orthorhombic selenious anhydride (Fdd2) / hybrid DFT (HSE06) / computed direct gap Eg,dir: 4.934 eV
orthorhombic Cd2HgTe3 (Pmn21), lattice parameters set to PbCd2Te3 values / HSE12s / computed direct gap Eg,dir: 1.567 eV
AlGeSe (R-3m), on the lattice of AlGeTe / DFT (LDA) / computed bandgap: 0.30 eV
cubic Mn3Sn (Pm-3m) / DFT (r2SCAN) (remark: not the ground state) / magnetization M: 2.81 μB/atom
tetragonal Au3Pd (I4/mmm) / DFT (PBEsol) / D(E) averaged from about 0.2 eV below to about 0.2 eV above EF: 0.328 states/eV per atom / mean magnitude of the group velocity on the Fermi surface: 9.175 10⁵ m/s / Drude plasma energy ħω_p averaged over directions: 7.192 eV / in-plane Drude plasma frequency: 7.170 eV / Drude plasma frequency for light polarized along c: 7.236 eV / ⟨ρλ⟩ (orientational average): 9.741 10⁻¹⁶ Ω m²
Al2B3P4N (R3m) / hybrid DFT (HSE06) / minimum optical phonon frequency ω_min at the Γ point (imaginary modes negative): -152.9 cm⁻¹
Zn2SiO4 (Fd-3m) / MACE-MPA-0 (machine-learned potential) / volume: 10.1 Å³ per atom [observed: Zn2SiO4 (R-3): volume = 12.46 Å³/atom (diffraction)]
cubic HfIrNbTa (F-43m) / r2SCAN+SOC / D(E) averaged from about 0.2 eV below to about 0.2 eV above EF: 0.806 states/eV per atom / mean magnitude of the group velocity on the Fermi surface: 3.403 10⁵ m/s
monoclinic CdCsNaO2 (C2/m) / DFT (r2SCAN) / formation enthalpy: -1.30 eV atom⁻¹
CaAg2Se2 (P-3m1) / DFT (r2SCAN) / electron effective mass m*: 0.14 m_e
orthorhombic ordered In0.5Al0.5P0.5Sb0.5 (Pmc21) / hybrid DFT (HSE06) / ρ: 4.502 g/cm³ / average distance from each atom to its closest neighbor: 2.495 Å / a-axis length: 4.269 Å / lattice parameter b: 7.338 Å / c: 6.935 Å / mean separation ⟨d⟩ between indium and its 4 closest neighbors: 2.699 Å
monoclinic ordered Ca2MgTe2.5S0.5 (C2/m) / DFT (PBEsol) (remark: doubtful) / electron effective mass m*: 0.37 m_e
trigonal GeS2Se2Ti (P-3m1) / r2SCAN+rVV10 / elastic constant C33: 37.24 GPa / elastic constant C44: 8.92 GPa / Poisson's ratio νH in the Hill approximation: 0.251
Ba2OsBiO6 (R-3), +1.5% uniaxial strain along [1-100], other dimensions held / DFT (r2SCAN) (remark: not the ground state) / computed bandgap: 1.03 eV
trigonal CaTe6Zn5 (P-31m) / DFT (r2SCAN) / volume: 25.2 Å³ per atom
monoclinic AgB2CuS2Se2 (C2), biaxial ε∥ = -0.8%, (010) plane / hybrid DFT (HSE06) / computed direct gap Eg,dir: 2.872 eV
trigonal AsBaHMg (P3m1), lattice parameters set to BaMgSbH values / WC / computed direct gap Eg,dir: 1.439 eV
orthorhombic Al2MgSe4 (Cccm) / TASK / electron effective mass m*: 0.45 m_e
monoclinic ordered Sr2PCl0.5Br0.5 (P2/m) / DFT (r2SCAN) / formation enthalpy: -1.91 eV atom⁻¹
tetragonal Ag3IrSc4 (P4/mmm) / DFT (LDA) / formation enthalpy: -0.50 eV atom⁻¹
Au3Cu5 (Cmmm), at 6 GPa / PET-MAD-S 1.6 (machine-learned potential) (remark: without LO-TO splitting) / highest optical phonon frequency at Γ: 222 cm⁻¹
Mo3AsP2 (R32) / PET-OMAD-S (machine-learned potential) / formation enthalpy: -0.58 eV atom⁻¹
CsScC2S6 (R-3) / PET-OMat-S (machine-learned potential) (remark: without LO-TO splitting) / highest optical phonon frequency at Γ: 864 cm⁻¹
CsAlSe2 (C2/c) / DFT (r2SCAN) / mh* (harmonic average over directions): 1.517 m_e
monoclinic NaO5PZr (C2/c) / SevenNet-l3i5 (machine-learned potential) / formation enthalpy: -2.68 eV atom⁻¹
tetragonal barium dioxide (I4/mmm), biaxial ε∥ = -1.5%, (110) plane / GW (G₀W₀@HSE06) / computed direct gap Eg,dir: 4.393 eV
tetragonal BeCN2 (I-4m2), biaxial ε∥ = +3%, (001) plane / hybrid DFT (HSE06) / computed direct gap Eg,dir: 5.520 eV
rhombohedral AsAuPb (R3m) / DFT (r2SCAN) / minimum optical phonon frequency ω_min at the Γ point (imaginary modes negative): 44.08 cm⁻¹
orthorhombic C4O4Os (Ibam) / r2SCAN+rVV10 / volume: 15.1 Å³ per atom [observed: C4O4Os (P21/c): volume = 15.84 Å³/atom (diffraction)]
orthorhombic ordered CsNa0.5Li0.5Te0.5Se0.5 (I212121) / r2SCAN+D3(BJ) / mh* (harmonic average over directions): 0.981 m_e
rhombohedral Te3Y4 (R-3m) / PET-OMAD-S (machine-learned potential) / volume: 29.3 Å³ per atom
trigonal GeIn2La3 (P-3m1) / MACE-MPA-0 (machine-learned potential) / minimum optical phonon frequency ω_min at the Γ point (imaginary modes negative): 54.09 cm⁻¹